Computed values

With SevenNet-l3i5 (machine-learned potential), we obtain for tetragonal Ta₃SbO₁₀ (P4mm) a volume of 19 Å³/atom. With vdW-DF-C09, we obtain for rhombohedral NiBr₂ (nickel bromide) (R3̄m) a volume of 22 Å³/atom. As measured, it has a volume of 24.21 Å³/atom (diffraction). Calculations on orthorhombic ordered SnS₀.₄Se₀.₆ (Immm) (0.5 GPa) with WC yield a volume of 26 Å³/atom. Calculations on orthorhombic Hf₂Ca₂SiCl₅ (Immm) with DFT-PBEsol yield a volume of 22 Å³/atom. Calculations on rhombohedral Ga₂YLaO₆ (R32) (+1% strain applied along the [0001] axis) with DFT-PBEsol yield a volume of 11 Å³/atom. With DFT-PBEsol, we obtain for orthorhombic ordered In₀.₈Al₀.₂Sb (Imm2) (2 GPa) a volume of 32 Å³/atom. With DFT-r2SCAN, we obtain for trigonal TaZrHfN₃ (P3m1) (20 GPa) a volume of 11 Å³/atom. With DFT-PBEsol, we obtain for ReFe2Si (Fm-3m) a volume of 12 Å³/atom.